Computed values

Q: What does GGA-PBEsol give for iridarsenite (iridium diarsenide)?
A: The cell volume per atom is 17.4 Å³ per atom.
In experiments on it, the volume is 17.34 Å³/atom (diffraction).